Within HSE06+D3(BJ), a two-dimensional structure of BiTeCl (uniaxial Δa/a0 = -1.6%, with a the shortest lattice vector) (remark: doubtful) is found to have an electron affinity of 3.76 eV.
Within rev-vdW-DF2, h-BN (P63/mmc) (+3% uniaxial strain along [0001]) is found to have a volume of 9.2 Å³/atom. In the lab, unstrained BN (P63/mmc) shows a volume of 9.04 Å³/atom (diffraction).
Within PBEsol, Pb2SnTiO6 (R3m) is found to have a hole mass (harmonic mean over directions) of 0.748 m_e and an energy relative to the P4/mmm structure of -23.81 meV/atom.
MnPTe3 (C2) was studied in LDA, where its largest spin moment on one atom equals 2.396 μB.
CuAl3 (Cmmm) was studied in PBEsol, where its density of states within about 0.2 eV of the Fermi level equals 0.348 states/eV per atom, its mean Fermi velocity equals 11.31 10⁵ m/s, its shear modulus (Hill average) equals 51.48 GPa, its Young's modulus (Hill average) equals 133.4 GPa, its Poisson's ratio (Hill average) equals 0.295 and its longitudinal speed of sound in a polycrystal equals 6.570 km/s.
Within r²SCAN, NiAgSnSb (Pmn2₁, No. 31) is found to have a density of states within about 0.2 eV of the Fermi level of 0.498 states/eV per atom.
Within rev-vdW-DF2, BiCoO2S (Pmm2) (at 3 GPa) is found to have a longest distance from Bi to its first shell of neighbours of 2.842 Å and a change in volume of -4.280 %.
Zr₃Co₈Al (R3m, No. 160) (-3.6% axial strain in the [0001] direction) was studied in CHGNet 0.3.0 (machine-learned potential), where its volume equals 13.3 Å³/atom.
SiO₂ (C2/c, No. 15) (-1.5% isotropic strain within the (001) plane) was studied in PBE+D3, where its volume equals 13.8 Å³/atom. When unstrained SiO2 (C2/c) is measured, the volume is 17.22 Å³/atom (diffraction).
Within PET-OMat-S (machine-learned potential), cubic AlSb is found to have a volume of 30.2 Å³/atom. Measurements on AlSb (F-43m) find a volume of 28.86 Å³/atom (diffraction).
Within PET-OMat-S (machine-learned potential), AgAu₂ (Immm, No. 71) (-1.5% isotropic strain within the (001) plane) is found to have an energy relative to the unstrained cell of 3.042 meV/atom and a mean in-plane stress, positive in tension of -1.769 GPa.
Within PET-OMAD-S+D3(BJ) (machine-learned potential), ordered In₀.₂Ga₀.₈As₀.₄Sb₀.₆ (I4̄m2, No. 119) is found to have a shear modulus (Hill average) of 25.30 GPa, a Young's modulus (Hill average) of 66.03 GPa, an elastic constant C11 of 95.39 GPa, an elastic constant C12 of 27.44 GPa, an elastic constant C13 of 45.31 GPa and an elastic constant C33 of 80.69 GPa.
Within PBE, ordered Sn₀.₂Ge₀.₈Se₀.₂Te₀.₈ (Cm, No. 8) (+1% isotropic strain within the (010) plane) is found to have a hole mass (harmonic mean over directions) of 0.231 m_e.
Within GLLB-SC, SnPbHf₂O₆ (Amm2, No. 38) (-1% isotropic strain within the (010) plane) is found to have a hole mass (harmonic mean over directions) of 0.666 m_e.
Ga₃Al₃P₄As₂ (Pmm2, No. 25) (+2% axial strain in the [010] direction) was studied in PBE, where its longest distance from Ga to its first shell of neighbours equals 2.464 Å and its mean transverse strain equals -0.467 %.
Within PBEsol, CsNaPb2Br6 (P4/mmm) is found to have a volume of 40.2 Å³/atom.
Fe4CoPd (Pm) was studied in EAM (force field) (remark: doubtful: it relaxed to a cell whose proportions differ from the given one's by over 8%), where its bulk modulus equals 181 GPa.
PdAu₅Sn₂ (Pmm2, No. 25) was studied in rSCAN, where its calculated band gap equals 0.00 eV.
Within PBE+rVV10L, ordered ZrSi₀.₅Ge₀.₅ (Pmn2₁, No. 31) is found to have a formation energy of -0.90 eV/atom.
InGaAlAs3 (P3m1) was studied in PBEsol, where its lattice constant a equals 4.110 Å, its lattice constant c equals 10.07 Å, its density equals 4.918 g/cm³ and its mean distance to the nearest neighbour equals 2.479 Å.
B2 AuZn was studied in r²SCAN, where its elastic constant C44 equals 52.37 GPa and its Poisson's ratio (Hill average) equals 0.424. As measured, it has a C44 of 66.6 GPa (single crystal, 0 K, resonant ultrasound spectroscopy).
Within SevenNet-l3i5 (machine-learned potential), ordered Ba₀.₅Ca₀.₅HfO₃ (P4/mmm, No. 123) is found to have a lowest optical phonon at the zone centre (negative if imaginary) of -123.1 cm⁻¹.
Within PBE, Y3Si2F (P-4m2) is found to have a density of states within about 0.2 eV of the Fermi level of 0.756 states/eV per atom.
Within LDA, AlMoCo6 (P4/mmm) is found to have a density of states within about 0.2 eV of the Fermi level of 1.209 states/eV per atom, a spin polarisation near the Fermi level of -10.30 % and a largest spin moment on one atom of 0.195 μB.